- Ga<sub>9</sub>Pt<sub>2</sub>Y<sub>3</sub> [Immm]: PET-MAD-S 1.6 (machine-learned potential) V/N 18.2 Å³/atom
- Al<sub>3</sub>Cu [I4/mmm]: PET-MAD-S 1.6 (machine-learned potential) V/N 14.5 Å³/atom
- TaSi<sub>2</sub> (tantalum disilicide) [Fddd]: PET-OMat-S (machine-learned potential) V/N 14.7 Å³/atom; vs measured: TaSi2 (P6422): volume = 14.47 Å³/atom (diffraction)
- wurtzite GaN [P63mc], -1.5% biaxial strain in the (11-20) plane: DFT (PBEsol) V/N 11.1 Å³/atom; vs measured: unstrained GaN (P63mc): volume = 11.52 Å³/atom (diffraction)
- InNi<sub>4</sub>Si [P-6m2]: DFT (PBEsol) V/N 12.1 Å³/atom
- Pb<sub>3</sub>C<sub>2</sub>Ge [P3m1], at 1 gigapascals: DFT (PBEsol) V/N 21.5 Å³/atom
- TaWS4 [Cm]: optB88-vdW V/N 18.8 Å³/atom
- ordered Sn<sub>0.5</sub>Ge<sub>0.5</sub>Te [P4/mmm]: rSCAN V/N 29.5 Å³/atom